Simulation summary

Calculations on BiCl₃ (Pm-3m, no. 221) (+2% equibiaxial strain in (001), other strain components zero) with PET-MAD-S 1.6 (machine-learned potential) yield an E_strain of 8.914 meV/atom and a ⟨σ_∥⟩ (tension positive) of 1.715 GPa. With r2SCAN, we obtain for InBPAs (P3m1) (+0.8% biaxial strain in the (10-10) plane) an electronic DOS in a window of about ±0.2 eV centered on the Fermi energy of 0.037 states/eV per atom. Calculations on SnSiO₄ (Pmn2₁, no. 31) with PBEsol yield a formation energy of -2.2 eV per atom. Calculations on Ta₅Al₂C₃ (R-3m, no. 166) (-1% biaxial strain parallel to (0001)) with PBE yield an electronic DOS in a window of about ±0.2 eV centered on the Fermi energy of 0.170 states/eV per atom, an E_strain of 3.903 meV/atom and a ⟨σ_∥⟩ (tension positive) of -4.637 GPa. With PBE, we obtain for CaTl₂Si₂ (P4mm, no. 99) (+1% equibiaxial strain in (110), other strain components zero) (remark: doubtful) an electronic DOS in a window of about ±0.2 eV centered on the Fermi energy of 0.281 states/eV per atom. Calculations on SnGeSi₂O₈ (P1, no. 1) (-3% biaxial strain parallel to (001)) with PET-OMat-S (machine-learned potential) yield an E_strain of 5.715 meV/atom and a ⟨σ_∥⟩ (tension positive) of -1.800 GPa. Calculations on chalcopyrite CdSnAs₂ with SevenNet-l3i5+D3(BJ) (machine-learned potential) yield an atomic volume of 28 Å^3/atom. With rSCAN, we obtain for rock-salt ZrC an atomic volume of 13 Å^3/atom. Experiment gives it a volume of 12.98 Å³/atom (298 K, diffraction). Calculations on Ge₅Si₃C₂ (R3m, no. 160) (-1.5% biaxial strain parallel to (0001)) with MACE-MPA-0 (machine-learned potential) yield an E_strain of 3.954 meV/atom and a ⟨σ_∥⟩ (tension positive) of -2.350 GPa. Calculations on LiInO₂ (P4/nmm, no. 129) (+1.5% biaxial strain parallel to (001)) with HSE06@PBE yield a theoretical minimum direct energy gap of 2.716 eV. With PBE+U, we obtain for In₆Cr₂PtO₈ (R-3m, no. 166) a lattice parameter along the a axis of 7.193 angstrom and a c of 17.92 angstrom. Calculations on zinc-blende SiGe (F-43m, no. 216) (at 6 gigapascals) with HSE06@PBE yield a theoretical bandgap of 1.0 eV. Experimentally, Si0.5Ge0.5 (alloy, amorphous) has an optical gap of 1.45 eV (film, hydrogenated a-Si,Ge:H, about 50 at.% Ge, glow discharge, Tauc plot). Calculations on InSn (Cmme) (at 1 GPa) with PBEsol yield an electronic DOS in a window of about ±0.2 eV centered on the Fermi energy of 0.469 states/eV per atom and a mean Fermi velocity ⟨v_F⟩ of 10.33 10⁵ m/s. Calculations on CaOsO₂Se (P4/mmm, no. 123) (at 3 gigapascals) with PBE yield a ΔV/V_0 of -2.893 %. Calculations on YScGaN₃ (P3m1, no. 156) with PBE (remark: doubtful: it includes the strain energy of another functional's geometry) yield a formation energy of -1.1 eV per atom. Calculations on a nanosheet of Ga₃P₃H₂ with PBE (remark: doubtful) yield a VBM depth below vacuum of 3.6 eV.